Calculations on trigonal PtSnS₄ in P-3m1, trigonal with rVV10 (remark: without LO-TO splitting) yield a top optical phonon of 331 cm-1. Calculations on cinnabar cadmium telluride in P3₂21, trigonal (fixed HgTe cell) with PBE+D3 (remark: without LO-TO splitting) yield a top optical phonon of 170 cm-1. Experiment gives unstrained CdTe (F-43m) a highest zone-centre phonon of 141 cm⁻¹ (Raman scattering). Calculations on cubic TiGe in Fm-3m, cubic with PBE (remark: without LO-TO splitting) yield a top optical phonon of 287 cm-1. Calculations on inverse perovskite AlSc₃C (fixed Sc₃GaC cell) with PBE (remark: without LO-TO splitting) yield a top optical phonon of 463 cm-1. With PET-OMat-S (machine-learned potential), we obtain for hexagonal molybdenum phosphide (remark: without LO-TO splitting) a top optical phonon of 402 cm-1. Experiment gives MoP (P-6m2) a highest zone-centre phonon of 409 cm⁻¹ (single crystal, Raman at room temperature). Calculations on hexagonal SiGe in P6₃mc, hexagonal (-4.5% equibiaxial strain in (11-20)) with Tersoff (force field) (remark: without LO-TO splitting) yield a top optical phonon of 558 cm-1. In experiments on Si0.5Ge0.5 (diamond-type random alloy, Fd-3m), the highest zone-centre phonon is 490 cm⁻¹ (film, 300 K, Raman scattering). With PET-OMAD-S (machine-learned potential), we obtain for orthorhombic GaCsSeTe in Fmmm, orthorhombic (remark: without LO-TO splitting) a top optical phonon of 242 cm-1. With r2SCAN+D3(BJ)-ATM, we obtain for rock-salt potassium fluoride (uniaxially strained by +2% along [001]) (remark: without LO-TO splitting) a top optical phonon of 206 cm-1. In the lab, unstrained KF (Fm-3m) shows a highest zone-centre phonon of 185.8 cm⁻¹. Calculations on a nanosheet of NbSSe with SevenNet-0 (machine-learned potential) (remark: without LO-TO splitting) yield a top optical phonon of 324 cm-1. With PET-OMat-S (machine-learned potential), we obtain for tetragonal Hf₂BiNaO₆ in I-42m, tetragonal (remark: without LO-TO splitting) a top optical phonon of 803 cm-1. With PBEsol, we obtain for cubic Al₃Rh in Pm-3m, cubic (uniaxially strained by -1% along [111]) (remark: without LO-TO splitting) a top optical phonon of 374 cm-1. Calculations on tetragonal SnAlCe in I4₁md, tetragonal with PET-OMat-S (machine-learned potential) (remark: without LO-TO splitting) yield a top optical phonon of 330 cm-1. Calculations on NaLiAl2O4 in C2/m with PBEsol (remark: without LO-TO splitting) yield a top optical phonon of 688 cm-1. Calculations on orthorhombic MoW in Cmmm, orthorhombic (uniaxially strained by +0.8% along [001]) with PBE (remark: without LO-TO splitting) yield a top optical phonon of 237 cm-1. With EAM (force field), we obtain for PtAgCu2 in R3m (remark: without LO-TO splitting) a top optical phonon of 240 cm-1. Calculations on tetragonal AlNaSi in P4/nmm, tetragonal (-0.5% equibiaxial strain in (110)) with PET-OMat-S (machine-learned potential) (remark: without LO-TO splitting) yield a top optical phonon of 376 cm-1. With PBE, we obtain for tetragonal NaSb in P4/mmm, tetragonal (remark: without LO-TO splitting) a top optical phonon of 168 cm-1. With PBEsol, we obtain for βII-lithium orthovanadate (+1.5% equibiaxial strain in (001)) (remark: without LO-TO splitting) a top optical phonon of 838 cm-1. As measured, unstrained Li3VO4 (Pmn21) has a highest zone-centre phonon of 884 cm⁻¹ (powder, infrared absorption). With PET-MAD-S 1.6+D3(BJ) (machine-learned potential), we obtain for trigonal AlScYN₃ in P3m1, trigonal (remark: without LO-TO splitting) a top optical phonon of 714 cm-1. With PBEsol, we obtain for cubic ZrO2 in Fm-3m (at 16 GPa) (remark: without LO-TO splitting) a top optical phonon of 620 cm-1. In the lab, ZrO2 (monoclinic, P21/c) at ambient pressure shows a highest zone-centre phonon of 757 cm⁻¹ (highest Raman-active mode, Raman spectroscopy). With PBEsol, we obtain for NbVO5 in Cm (-1.6% biaxial strain in the (001) plane) (remark: without LO-TO splitting) a top optical phonon of 989 cm-1. With PBEsol, we obtain for cubic strontium stannate in Pm-3m, cubic (remark: without LO-TO splitting) a top optical phonon of 691 cm-1. Calculations on WO3 in Pm-3m (+2.4% uniaxial strain along [111]) with MACE-MPA-0 (machine-learned potential) (remark: without LO-TO splitting) yield a top optical phonon of 590 cm-1. Calculations on tetragonal InTe (indium monotelluride) in I4/mcm, tetragonal with MACE-MPA-0 (machine-learned potential) (remark: without LO-TO splitting) yield a top optical phonon of 179 cm-1. Calculations on trigonal As₂O₃ (diarsenic trioxide) in P-3m1, trigonal with PBE+D3(BJ)-ATM (remark: without LO-TO splitting) yield a top optical phonon of 475 cm-1. As measured, As2O3 (P21/c) has a highest zone-centre phonon of 814 cm⁻¹ (Raman). Calculations on hexagonal CuRb₅Se₃ in P-62m, hexagonal with PBE (remark: without LO-TO splitting) yield a top optical phonon of 166 cm-1. With MACE-MPA-0 (machine-learned potential), we obtain for InAlO3 in R-3 (remark: without LO-TO splitting) a top optical phonon of 652 cm-1. With PBE+D3(BJ), we obtain for hexagonal La2O3 in P-3m1 (+3% biaxial strain in the (0001) plane, other dimensions held) (remark: without LO-TO splitting) a top optical phonon of 420 cm-1. In the lab, unstrained La2O3 (P-3m1) shows a highest zone-centre phonon of 408 cm⁻¹ (single crystal, Raman spectroscopy). Calculations on NdIrAuSi3 in P-6m2 with MACE-MPA-0 (machine-learned potential) (remark: without LO-TO splitting) yield a top optical phonon of 331 cm-1. Calculations on orthorhombic TaTiC₂ in Pmmn, orthorhombic (applied [001]–[100] shear of +4.5%) with r2SCAN (remark: without LO-TO splitting) yield a top optical phonon of 720 cm-1. With PBE+D3(BJ), we obtain for hexagonal MoWS₄ in P-6m2, hexagonal (+3% equibiaxial strain in (0001)) (remark: without LO-TO splitting) a top optical phonon of 452 cm-1. With rev-vdW-DF2, we obtain for tetragonal SnPbO₂ in P4mm, tetragonal (+1.2% equibiaxial strain in (001)) (remark: without LO-TO splitting) a top optical phonon of 405 cm-1.